Simulation summary

Q: What does PBEsol give for Sr$_2$HfZrO$_6$ (strontium hafnium zirconium oxide) (space group #87)?
A: The volume is 13.6 Å³/atom.

Task: estimate the vdW-DF-cx result for intermetallic Ag$_3$W (space group #225).
Answer: volume 16.5 Å³/atom

Q: What does rVV10 give for Ge$_2$Sb$_4$SeTe$_7$ (space group #8)?
A: The volume is 32.1 Å³/atom.

Task: estimate the PET-OMat-S (machine-learned potential) result for Hg (space group P63/mmc).
Answer: volume 32.6 Å³/atom
As measured, Hg (P21/c) has a volume of 45.13 Å³/atom (diffraction).

Task: estimate the LDA result for PtAu (space group P4/mmm).
Answer: volume 15.7 Å³/atom

Q: What does LDA give for Ru$_2$Ni$_3$Si$_{10}$ (ruthenium nickel silicide) (space group #71)?
A: The volume is 13.5 Å³/atom.

Task: estimate the PBE result for TaVO$_5$ (tantalum vanadium oxide) (space group #26).
Answer: volume 16.1 Å³/atom
In the lab, TaVO5 (Pnma) shows a volume of 16.19 Å³/atom (diffraction).

Q: What does SevenNet-l3i5 (machine-learned potential) give for ordered Sn$_{0.5}$Ge$_{0.5}$Te (space group #8)?
A: The volume is 30.8 Å³/atom.